Computed values

Calculations on scheelite-type CaMoO4 [I4_1/a, #88] with r²SCAN yield a r2SCAN phonon thermal conductivity in the a direction at 300 K from Boltzmann transport theory of 3.58 W m-1 K-1, a lattice contribution to the thermal conductivity along b at 300 K (Boltzmann transport, r2SCAN meta-GGA) of 3.58 W m-1 K-1, a c-axis lattice thermal conductivity at 300 K from the Boltzmann transport equation with r2SCAN of 3.29 W m-1 K-1, a phonon MFP at 50% of cumulative κL at 300 K from the Boltzmann transport equation with r2SCAN of 12.4 nm, a Tr(κL)/3 of the isotopically pure material at 300 K (BTE, r2SCAN functional) of 3.52 W m-1 K-1 and a 4-phonon to total scattering rate ratio for heat-carrying modes (phonon BTE, r2SCAN, 300 K) of 5.9 %. When CaMoO4 (I41/a) is measured, the thermal conductivity is 3.95 W/(m K) (in the basal plane, 295 K, quoted from Flournoy and Brixner 1965) and the thermal conductivity is 3.82 W/(m K) (along c, 295 K, quoted from Flournoy and Brixner 1965).